HSE predicts that H interstitial in an amorphous Ga-Zn mixed oxide (Ga:Zn = 5:1 by moles of metal) (174-atom sample no. 7) (remark: a learned potential made the glass; the activation energy is too high, to judge by measurements) has a long-range migration barrier from the deepest site (charge +1) of 1.20 eV.
RPBE//PBE0-D3(BJ) predicts that the gas-phase reaction cyclo[CH(CH2CH3)CH2CH2CH2CH2CH2] → cyclo[CH(CH2CH3)CH2CH2CH2CHCH] + H2 (remark: not checked against measurements) has a reaction enthalpy at 298 K of 98.4 kJ/mol.
DFT-LDA predicts that Hf0.5Zr0.5O2 in the tetragonal P42/nmc phase with 9.38% gallium and 9.38% vanadium substitution on the cation sublattice (stress-free, one quasi-random Hf13Zr13Ga3V3O64 cell) (remark: the same calculation in r2SCAN+rVV10 missed its lab check; the tetragonal cell is distorted, and is tetragonal only on average) has a mean static permittivity (at fixed strain) of 32.8, a lowest principal static permittivity (at fixed strain) of 19.4, a middle principal static permittivity (at fixed strain) of 33.1 and a highest principal static permittivity (at fixed strain) of 45.8.
HSE gives H_{i}-v_{Ga} in GaN (charge +1, spin 3/2, about Cs symmetry, nucleus: Ga with 4 N at 1.93 to 1.95 Å, 1.94 Å from the atom with the most spin) (remark: a state with opposed spins is lower; the ground state is unsure; the isotropic part lacks core polarization) a principal ⁶⁹Ga hyperfine value (smallest in size) of -32.6 MHz, a principal ⁶⁹Ga hyperfine value (middle in size) of -33.0 MHz and a principal ⁶⁹Ga hyperfine value (largest in size) of -33.5 MHz.
HSE06 on r²SCAN geometries predicts that an O atom (bonded to 3 In and 1 Zn at 2.07 to 2.24 Å) in amorphous 2:1:3 indium-gallium-zinc oxide (defect-free, quenched sample 1) (remark: such values missed their lab check; a learned potential made the glass) has a quadrupole coupling C_Q of ¹⁷O of 3.23 MHz.
r²SCAN with HSE06 band edges gives Si_{Al} in YAG (Al5O12Y3) (on the 24d site with 4 O neighbours at a mean 1.77 Å) (remark: a further charge may be stable; this method missed its lab check) a highest stable charge of 1 e and a lowest stable charge of 0.00 e.
TASK on r²SCAN+rVV10 geometries predicts that S-site-doped 2H-WS2 (P63/mmc) with an atomic ratio P/(S + P) of 1.56% (5.7×10²⁰ cm⁻³) (bulk layered crystal, periodic array of neutral dopants, at the undoped r2SCAN+rVV10 lattice, no spin-orbit coupling) (remark: the same calculation in HSE06 missed its lab check) has a computed change in the band gap on doping (between the host-like band edges) of -0.064 eV.
B2GP-PLYP-D3(BJ)//ωB97X-D3(BJ) predicts that the gas-phase dissociative ionization e⁻ + FeI(CO) → Fe(CO) + I⁺ + 2 e⁻ (remark: not checked against measurements; includes a large, rough spin-orbit shift; a ground state's spin is unsure) has a thermochemical threshold energy at 0 K of 14.04 eV.
r²SCAN+rVV10//rev-vdW-DF2 predicts that the reaction CH2CH* → CH2* + CH* on Si-terminated CoSi2(111) (remark: the same calculation in rev-vdW-DF2 missed its lab check) has an activation barrier from the adsorbed reactant of 1.73 eV.
PBEsol ΔSCF on HSE06 geometries gives a Si atom (bonded to 4 O at 1.59 to 1.64 Å; 0.3 Å into the amorphous InGaZnO4 from the interface) in a stack of amorphous InGaZnO4 capped with amorphous SiO2 (remark: atoms' shifts narrowly missed their lab check; one small model of the interface; the frozen core made Si's shifts 12% too large in test molecules; includes this model's interface dipole) a core-level Si 2p binding-energy shift (relative to the mean line inside the amorphous SiO2) of -1.61 eV, an initial-state part of the Si 2p shift (relative to the mean line inside the amorphous SiO2) of -1.06 eV and a final-state (screening) part of the Si 2p shift (relative to the mean line inside the amorphous SiO2) of -0.55 eV.
r²SCAN+rVV10 gives HfO2:Sc (Pca2₁, 12.5% cation-site substitution, 3.12% of O sites vacant for charge balance) (stress-free, one quasi-random Hf28Sc4O62 cell) a density of 9.678 g/cm³ and an effective polar phonon frequency of 306 cm-1.
r²SCAN with semicore states gives an O atom (bonded to 1 Ga and 3 Zn at 1.83 to 2.20 Å) in amorphous Ga-Zn mixed oxide with a molar Ga-to-Zn ratio of 1:1 (defect-free, quenched sample 2) (remark: such values missed their lab check; a learned potential made the glass) a quadrupole coupling C_Q of ¹⁷O of -1.41 MHz.
Measurements on NNb (P-6m2) find a = 2.94, c = 2.79 Å (diffraction). RPBE predicts that WC-type NNb in #187 has a lattice constant a of 2.975 Å and a lattice constant c of 2.896 Å.
r²SCAN+rVV10 predicts that the reaction Mo(NMe2)4 → C8H23MoN4* + H* (by C-H scission, on the surface's metal atoms; Mo(NMe2)4 = tetrakis(dimethylamido)molybdenum) at a full inhibitor layer of bis(dimethylamino)dimethylsilane (bound by SiMe2(NMe2)2 → SiC4H12N* + C2H6N*; 1.1 per nm²) on pristine TiN(100) (1.78 nm² cell) (remark: not checked against measurements; its electronic state is in doubt; other bonds change too) has a reaction energy (from the separated reactants to the adsorbed products) of -0.12 eV.
DD-r²SCAN predicts that H_{i}-v_{S} in zinc-blende SZn in #216 (in its lowest form at each charge) (remark: not checked against measurements) has a transition level above valence band (+1/-1) of 2.79 eV, a pressure coefficient of the transition level's height above the valence band (+1/-1) of -43 meV/GPa and a pressure coefficient of the transition level's depth below the conduction band (+1/-1) of 105 meV/GPa.
DFT-LDA gives the 8-formula-unit CaTiO3 perovskite supercell with 7 Sn substituted for Ti (one quasi-random cell, stress-free, space group P-1, pseudocubic axes a ≤ b ≤ c) (remark: not checked against measurements) a lattice constant a of 3.885 Å, a lattice constant b of 3.899 Å, a lattice constant c of 3.901 Å, a volume per formula unit of 59.05 Å³, a mean bond angle at the anions that join octahedra of 145.7 degrees and a largest deviation of a cell angle from 90° of 2.0 degrees.
dielectric-dependent range-separated hybrid r²SCAN gives Ge on S's site in free-standing monolayer 2H-WS2 a most stable charge with Fermi level in mid gap of 0.00 e, a highest stable charge of 1 e and a lowest stable charge of -2 e.
GGA-PBEsol gives the Σ7 (111) twist grain boundary in fcc Au (remark: the same calculation in r2SCAN missed its lab check; sensitive to the k-points) a grain boundary energy of 0.213 J/m².
LAK on r²SCAN geometries gives an In atom (bonded to 5 O at 2.10 to 2.30 Å) in amorphous In-Zn mixed oxide with a molar In-to-Zn ratio of 1:2 (defect-free, quenched sample 1) (remark: such values missed their lab check, which had only other elements; a learned potential made the glass) a quadrupole coupling C_Q of ¹¹⁵In of -248 MHz.
B2GP-PLYP-D3(BJ)//ωB97X-D3(BJ) gives gaseous ZrCl3(OMe) (name: trichloro(methoxo)zirconium) (remark: not checked against measurements) a vertical ionization energy of 11.47 eV, an adiabatic ionization energy of 10.66 eV, a vertical electron affinity of 0.09 eV, an adiabatic electron affinity of 0.89 eV and an anion vertical detachment energy of 1.77 eV.
PBE0-D3(BJ)//ωB97X-D3(BJ) gives the electron-induced loss of a singly charged chlorine cation from gas-phase TaFCl4 leaving neutral TaFCl3 and 2 free electrons (remark: not checked against measurements) a thermochemical threshold energy at 0 K of 16.80 eV.
r²SCAN gives IrLi in #187 (remark: not checked against measurements) a product ρλ of resistivity and mean free path (constant mean free path, along a) of 5.35 ×10⁻¹⁶ Ω m², a product ρλ of resistivity and mean free path (constant mean free path, along c) of 963 ×10⁻¹⁶ Ω m² and a product ρλ of resistivity and mean free path (constant mean free path, averaged over directions) of 8.00 ×10⁻¹⁶ Ω m².
HSE06 on r²SCAN+rVV10 geometries predicts that an α-PbO2-type (TiO2)_8 cell with Er occupying 1 and Ta occupying 1 of the Ti positions (lowest arrangement found, stress-free) (remark: the same calculation in r2SCAN+rVV10 missed its lab check; the α-PbO2-type cell is partly reconstructed; these methods wrongly put other TiO2 phases below rutile; the α-PbO2-type cell's phonons weren't tested) has an energy relative to the rutile phase of -37.0 meV per formula unit.
r²SCAN gives the 18 Ga atoms in amorphous In-Ga mixed oxide with a molar In-to-Ga ratio of 3:1 (defect-free, quenched sample 1) (remark: not checked against measurements; a learned potential made the glass) a mean initial-state Ga 1s binding-energy shift (of the 8 bonded to 4 O, relative to the mean of all) of 0.09 eV and a mean initial-state Ga 1s binding-energy shift (of the 10 bonded to 5 O, relative to the mean of all) of -0.07 eV.